First-principles data

Ga5AlP4Sb2 [Pmm2] by r2SCAN meta-GGA -> lattice constant a 4.012 Å, lattice constant b 12.06 Å, lattice constant c 5.677 Å
orthorhombic ZrIrSi [#62] by r2SCAN meta-GGA -> density 10.75 g/cm³, mean distance to the nearest neighbour 2.566 Å, lattice constant a 6.568 Å, lattice constant b 3.962 Å, lattice constant c 7.395 Å, mean distance from Si to its 9 nearest neighbours 2.657 Å; vs experiment: a = 6.557, b = 3.942, c = 7.413 Å (orthorhombic Co2Si-type, Pnma setting, powder X-ray diffraction, on the paper's own axes)
BPSe4 [P222], As substituting for Se (site 1 of 2), 1 in 32 by HSE06+D3 -> theoretical widest gap near the Fermi level 1.151 eV, theoretical gap between filled and empty levels 0.912 eV, largest spin moment on one atom 0.164 μB
tetragonal Co3Si [#139], Ga-on-Si substitution (Ga_Si), 1 in 8 by DFT (PBEsol) -> density of states within about 0.4 eV of the Fermi level 1.274 states/eV per atom, spin polarisation near the Fermi level -32.47 %, net spin moment of the cell 21.84 μB, largest spin moment on one atom 1.315 μB
tetragonal ordered K0.5Na0.5MgP [#99], neutral P vacancy (V_P) (site 2 of 2), 24-atom cell by HISS (remark: doubtful: the k-mesh, or the interpolation on it, may be too coarse) -> theoretical widest gap near the Fermi level 1.089 eV, net spin moment of the cell 0.250 μB, largest spin moment on one atom 0.051 μB
Na4InBr5, (100) film, about 14 Å thick ({310} on the underlying cubic axes), with Ag for the outermost Na by HISS -> ionization energy 5.1 eV
BaCuSn [P63/mmc], neutral Sn interstitial, 24-atom cell, from the pure elements by WC (remark: doubtful: it includes the strain energy of another functional's geometry) -> formation energy -0.7 eV
monoclinic KBr2 [#12], (010) surface plane, 7.4 Å film by vdW-DF-cx -> theoretical smallest direct gap 2.114 eV
monoclinic ordered Zr0.2Ti0.8 [#12] by DFT (PBEsol) -> density of states within about 0.4 eV of the Fermi level 1.528 states/eV per atom
trigonal NaBa3Ru2O9 [#164], neutral interstitial C atom (C_i), 30-atom cell, from the pure elements by rev-vdW-DF2 (remark: doubtful: it includes the strain energy of another functional's geometry) -> formation energy 2.3 eV
trigonal Zr2N [#164], (10-10) surface plane, 5.6 Å film by DFT (PBEsol) -> work function 3.2 eV
monoclinic Be2ZnSe3 [#9] by DFT (PBEsol) -> formation energy -0.7 eV/atom
tetragonal Sc4CNO2 [#139], neutral Sc vacancy (V_Sc) (next to 2 C, 2 N and 2 O), 40-atom cell by r2SCAN-L -> density of states within about 0.4 eV of the Fermi level 0.163 states/eV per atom
monoclinic Hg4BiS2Cl5 [#4], Pb-on-Hg substitution (Pb_Hg) (site 2 of 4), 1 in 8 by PBE0-1/3 -> theoretical widest gap near the Fermi level 4.190 eV, theoretical gap between filled and empty levels 4.190 eV; vs experiment: undoped Hg4BiS2Cl5 (P21): band gap = 2.52 eV (powder, diffuse reflectance)
tetragonal AgCuIn2Te4 [#121], (100) surface plane, 15.8 Å film by DFT (PBEsol) -> ionization energy 5.1 eV
delta-AuSn [P63/mmc], Si substituting for Sn, 4.17% Si by optB88-vdW (remark: doubtful) -> density of states within about 0.4 eV of the Fermi level 0.441 states/eV per atom
monoclinic SnTaVS6 [#8], sheet, 2 layers by DFT-LDA -> net magnetic moment 0.2 μB/atom
cubic Sc2Ir6B [#225] by DFT (PBEsol) -> bulk modulus 274 GPa
orthorhombic VPd4Cu3 [#51], neutral vanadium-on-Pd antisite (site 1 of 2), 32-atom cell, from the pure elements by DFT (PBEsol) (remark: doubtful: the cells may be in different spin or electronic states, so their differences needn't come from the stated change) -> formation energy 0.8 eV
RhPd3Te6 [R3], neutral Te vacancy (site 1 of 2), 30-atom cell by DFT (PBEsol) -> mean outward shift of the defect site's first shell of neighbours 0.056 Å, largest shift of a host atom 0.175 Å
monoclinic Ta3Mo [#11] by HSE06 hybrid DFT -> theoretical band gap 0.0 eV
triclinic Zr5N2 [#2], neutral interstitial O atom (O_i), 28-atom cell by optB86b-vdW -> density of states within about 0.4 eV of the Fermi level 0.678 states/eV per atom
cubic Ba2IrO6 [#225] by HSE06 hybrid DFT -> theoretical band gap 0.0 eV
orthorhombic ordered GaSe0.5S0.5 [#44] by r2SCAN meta-GGA -> hole mass (harmonic mean over directions) 0.409 m_e
orthorhombic In5GaP4Sb2 [#21], neutral In-on-P antisite (In_P), 24-atom cell, from the pure elements by r2SCAN+D3(BJ)-ATM -> formation energy 2.1 eV
cubic ZrAu2Ga [#225], (110) surface plane, 9.3 Å film by DFT (PBEsol) -> work function 4.7 eV
orthorhombic ordered CuGa0.5Al0.5O2 [#51], neutral interstitial F atom (F_i), 32-atom cell by r2SCAN meta-GGA -> net spin moment of the cell 1 μB, largest spin moment on one atom 0.373 μB
tetragonal gallium(III) sulfide [#109], Co-on-Ga substitution (Co_Ga), 1 in 16 by PET-OMat-S (machine-learned potential) -> substitution energy 2.0 eV
monoclinic HfTa4VC4 [#10], N-on-C substitution (N_C) (next to 2 Hf, 3 Ta and 1 V), 1 in 16 by r2SCAN meta-GGA -> density of states within about 0.4 eV of the Fermi level 0.341 states/eV per atom
monoclinic ordered Si0.5Ge0.5 [#11], (010) surface plane, 7.8 Å film, hydrogen-capped by HISS -> theoretical smallest direct gap 2.088 eV
rhombohedral tantalum disulfide [#166], Mg-on-Ta substitution (Mg_Ta), 1 in 8 by HSE06 hybrid DFT (remark: doubtful) -> density of states within about 0.4 eV of the Fermi level 0.301 states/eV per atom
orthorhombic Ir3B2 [#43], (010) surface plane, 12.0 Å film by DFT-LDA (remark: doubtful: it includes the strain energy of another functional's geometry) -> surface energy 3.1 J/m2